Computed values

At the DFT (PBE) level, a (11$\bar{2}$0) slab of ordered Cd$_{0.5}$Zn$_{0.5}$Te (P3m1, No. 156) (9.0 Å slab) shows an ionization potential of 5.4 eV. At the RPBE+D3 level, the (010) surface of Bi4S3Te3 (Cm) (8.4 Å film) shows an ionization potential of 4.8 eV. According to TPSS, the (11-20) surface of In3GaAlAs5 (R3m) (6.3 Å film) has an ionization potential of 5.0 eV. According to HSE06 hybrid DFT, an As substitutional on S (As$_{\mathrm{S}}$) in a sheet of MoSSe (As doping level: 25%) (remark: doubtful) has an ionization potential of 5.6 eV. At the HSE06@PBE level, a (0001) slab of α-gallium sesquioxide (9.0 Å slab) shows an ionization potential of 8.3 eV. According to PBEsol+D3(BJ), a (10$\bar{1}$0) slab of Ca$_3$Ag$_3$P$_2$As (P$\bar{6}$2m, No. 189) (18.1 Å slab) has an ionization potential of 2.4 eV. At the DFT (PBE) level, a neutral Se vacancy in a sheet of Ga2SeS (48-atom cell) shows an ionization potential of 5.5 eV. According to r2SCAN meta-GGA, a (11$\bar{2}$0) slab of ordered Mg$_{0.5}$Cd$_{0.5}$Te (R3m, No. 160) (11.4 Å slab) has an ionization potential of 5.8 eV. According to r2SCAN meta-GGA, an atomically thin sheet of boron monophosphide has an ionization potential of 5.3 eV. At the r2SCAN meta-GGA level, the (11-20) surface of CaGeSi (R3m) (9.8 Å film) shows an ionization potential of 3.3 eV. At the DFT (PBEsol) level, a (11$\bar{2}$0) slab of carborundum (P$\bar{6}$m2, No. 187) (7.7 Å slab) shows an ionization potential of 5.3 eV. Experiment gives SiC (phase not stated) an ionisation energy of 6.46 eV (p-type; sum of electron affinity and band gap). According to DFT (PBE), a (0 1 0) slab of titanium orthosilicate (Cmmm, No. 65) (6.4 Å slab) has an ionization potential of 7.7 eV. According to HSEsol, the (100) surface of HfO2 (Pca21) (10.4 Å film) (remark: doubtful: the cells may differ in a second way, such as a distortion that only some of them made, so their differences needn't come from the stated change) has an ionization potential of 8.3 eV. According to DFT-LDA, a (11$\bar{2}$0) slab of SrTiNi$_2$Sb$_2$ (R3m, No. 160) (8.6 Å slab) has an ionization potential of 3.6 eV. At the DFT (PBE) level, a (1 1 0) slab of disodium tetrasulfide (I$\bar{4}$2d, No. 122) (3.4 Å slab) shows an ionization potential of 5.3 eV. At the DFT (PBE) level, a (10-10) film of CdSe (about 11 Å thick, with S for the outermost Se) shows an ionization potential of 5.9 eV. At the HSE06@PBE level, the (100) surface of GaAl4P5 (I-4) (17.3 Å film) shows an ionization potential of 6.0 eV. According to PBE+D3(BJ), a (11$\bar{2}$0) slab of ZnSnAsSb (R3m, No. 160) (10.6 Å slab) has an ionization potential of 4.8 eV. At the DFT-LDA level, the (11-20) surface of B2NP (R3m) (8.6 Å film) shows an ionization potential of 5.0 eV. According to DFT (PBEsol), a (0 0 1) slab of stannic sulfide (Fd$\bar{3}$m, No. 227) (5.2 Å slab) has an ionization potential of 5.9 eV. As measured, SnS2 (2H polytype, hexagonal layered, P-3m1) has an ionisation energy of 6.44 eV (single crystal, (001) face, 300 K, XPS valence band and secondary electron cut-off). At the rev-vdW-DF2 level, a (101) surface slab of lithium magnesium nitride (~12 Å thick) shows an ionization potential of 3.4 eV. According to HSE06 hybrid DFT, the (110) surface of HgTe (F-43m) (14.1 Å film) has an ionization potential of 5.4 eV. Measurements on HgTe (F-43m) find an ionisation energy of 5.5 eV (photoelectric threshold). According to DFT (PBEsol), the (010) surface of HfZrO4 (Pc) (10.1 Å film) has an ionization potential of 7.1 eV. At the r2SCAN meta-GGA level, a (0 0 1) slab of rock salt magnesium monosulfide (Fm$\bar{3}$m, No. 225) (13.1 Å slab) shows an ionization potential of 5.8 eV. At the HSE06 hybrid DFT level, a (11$\bar{2}$0) slab of ordered Cd$_{0.5}$Hg$_{0.5}$Te (R3m, No. 160) (9.4 Å slab) shows an ionization potential of 5.6 eV. According to PBE+D3(BJ), an atomically thin sheet of ordered In$_{0.5}$Ga$_{0.5}$Se (P3m1, No. 156) (2-layer) has an ionization potential of 5.6 eV. According to DFT (PBE), the (100) surface of GeSi3 (Pmn21) (11.6 Å film, hydrogen-capped) has an ionization potential of 4.6 eV. At the DFT (PBE) level, a (0 1 0) slab of GaAl$_2$AsSb$_2$ (Imm2, No. 44) (19.1 Å slab) shows an ionization potential of 4.8 eV. According to HSE06@PBE, a (0 0 1) slab of rock salt calcium monoselenide (5.9 Å slab) has an ionization potential of 5.5 eV. According to r2SCAN meta-GGA, a (10$\bar{1}$1) slab of titanium(IV) oxide (P3$_1$21, No. 152) (3.9 Å slab) has an ionization potential of 7.8 eV. Experimentally, TiO2 (phase not stated) has an ionisation energy of 7.3 eV. According to DFT (PBEsol), a (0 1 0) slab of YScN$_2$ (C2/m, No. 12) (5.0 Å slab) has an ionization potential of 3.1 eV. At the PBE+rVV10L level, a (1 0 0) slab of CdZn$_2$S$_3$ (I$\bar{4}$m2, No. 119) (3.9 Å slab) shows an ionization potential of 6.0 eV.